We ran vdW-DF-C09 on MgTi2Sn (space group P4/mmm) and found that its volume is 18 Å³/atom.
When indium antimonide (space group P4/nmm) is calculated with BEEF-vdW, the volume is 31 Å³/atom. Experimentally, InSb (F-43m) has a volume of 34.12 Å³/atom (diffraction).
When Li2CdThTe4 (space group P2/m) is calculated with GGA-PBEsol, the volume is 28 Å³/atom.
We ran GGA-PBEsol on CaMgAu2Ga (space group I-4m2) and found that its volume is 21 Å³/atom.
We ran HSE on Cs2RbSbF6 (space group Fm-3m) and found that its volume is 23 Å³/atom.
We ran GGA-PBEsol on Y2O2Se (space group P-3m1) and found that its volume is 17 Å³/atom.
We ran r²SCAN on aluminum arsenate (space group Cmmm) and found that its volume is 9 Å³/atom. When AlAsO4 (P3121) is measured, the volume is 13.66 Å³/atom (diffraction).
When V2Au (space group C2/m) is calculated with PET-OMat-S (machine-learned potential), the volume is 15 Å³/atom.
When NiSn2 (space group I4/mcm) is calculated with PET-OMat-S (machine-learned potential), the volume is 19 Å³/atom.
When Ba3Sc2ZrO9 (space group P-3m1) (biaxial ε_∥ = +1.5%, (11-20) plane) is calculated with MACE-MPA-0 (machine-learned potential), the volume is 15 Å³/atom.
We ran r²SCAN on Na2Li2SnO4 (space group C2/m) (uniaxial strain ∥ [100]: -1.5%) and found that its volume is 12 Å³/atom.
When Al2PSb (space group P3m1) is calculated with r²SCAN, the volume is 25 Å³/atom.
When TaV3In2C2 (space group P3m1) is calculated with GGA-PBEsol, the volume is 14 Å³/atom.
When Cd2PbO4 (space group C2/m) is calculated with MACE-MPA-0+D3(BJ) (machine-learned potential), the volume is 14 Å³/atom.
When ScRhAg2 (space group I4/mmm) is calculated with MS2, the volume is 17 Å³/atom.
When KNbSe3 (space group Amm2) is calculated with DFT-LDA, the volume is 25 Å³/atom.
We ran MACE-MPA-0+D3(BJ) (machine-learned potential) on Na2LaBiTeS3 (space group Pm) (uniaxial strain ∥ [001]: -0.5%) and found that its volume is 26 Å³/atom.
When Hf2ZrS6 (space group P-31m) is calculated with r2SCAN+D3(BJ), the volume is 22 Å³/atom.
We ran GGA-PBEsol on CdCu (space group P-6m2) and found that its volume is 16 Å³/atom.
When In2SiGeO7 (space group P2_1) is calculated with MACE-MPA-0+D3(BJ) (machine-learned potential), the volume is 13 Å³/atom.
We ran GGA-PBEsol on InAlSb2 (space group P4/mmm) and found that its volume is 24 Å³/atom.
When InAl2PAs2 (space group I-4m2) is calculated with GFN1-xTB (tight binding), the volume is 23 Å³/atom.
When zinc telluride (space group I4/m) is calculated with SevenNet-l3i5 (machine-learned potential), the volume is 36 Å³/atom. Measurements on ZnTe (F-43m) find a volume of 28.08 Å³/atom (diffraction).
When L12 TiPd3 (space group Pm-3m) (biaxial ε_∥ = +1.5%, (111) plane) is calculated with SevenNet-l3i5 (machine-learned potential), the volume is 15 Å³/atom. As measured, unstrained TiPd3 (Pm-3m) has a volume of 13.94 Å³/atom (diffraction).